Computed values

compound  symmetry  system  experimental value  theory  remark  result
Ba3HfZr2O9  #65  -  -  SevenNet-0 (machine-learned potential)  without LO-TO splitting  highest zone-center phonon 736 cm-1
Ni5AuZn6  #47  uniaxially strained by -0.5% along [100]  -  GGA-PBEsol  -  lattice constant a 3.366 Å; lattice constant b 5.363 Å; lattice constant c 8.048 Å; density 10.09 g/cm³; mean distance to the nearest neighbour 2.506 Å; shortest distance from Zn to its first shell of neighbours 2.475 Å
Sr2ZrTiO6  #123  at 5 GPa  -  GGA-PBE  -  lowest optical phonon at the zone centre (negative if imaginary) -244.3 cm⁻¹
Mo4S2SeTe5  #6  -  -  rev-vdW-DF2  -  hole mass (harmonic mean over directions) 1.406 m_e
CoB (cobalt monoboride)  #62  ε = -3.6% along [100], all other strain components zero  -  LDA  -  energy relative to the unstrained cell 15.79 meV/atom; uniaxial stress, positive in tension -19.80 GPa
In4GaBi5  #160  biaxial ε∥ = +1.5%, (0001) plane  -  GGA-PBE  -  strain normal to the (0001) plane -1.099 %
In4Se3S  #156  (0001) biaxial strain, ε∥ = +2%, ε⊥ = 0  -  PBE+D3(BJ)  -  energy relative to the unstrained cell 5.012 meV/atom; mean in-plane stress, positive in tension 1.642 GPa
Cd4ZnSe5  I-4m2  +0.8% uniaxial strain along [001]  -  r²SCAN  -  lattice constant a 4.243 Å; lattice constant c 30.68 Å; density 5.471 g/cm³; mean distance to the nearest neighbour 2.603 Å; shortest distance from Zn to its first shell of neighbours 2.494 Å; longest distance from Zn to its first shell of neighbours 2.494 Å
Y2O3  P-421c  +1.6% biaxial strain in the (110) plane  -  GGA-PBEsol  doubtful  hole mass (harmonic mean over directions) 2.866 m_e
KCuVN2  #115  -  -  SevenNet-0 (machine-learned potential)  -  formation energy -0.3 eV/atom
Li2Ga  #189  -  Li2Ga (Cmcm): formation enthalpy -73.8 kJ/mol (by direct reaction calorimetry)  PET-OMat-S (machine-learned potential)  -  formation energy -0.2 eV/atom
SnS2 (tin disulfide)  -  nanosheet  -  PET-MAD-S 1.6 (machine-learned potential)  -  lowest optical phonon at the zone centre (negative if imaginary) 190.8 cm⁻¹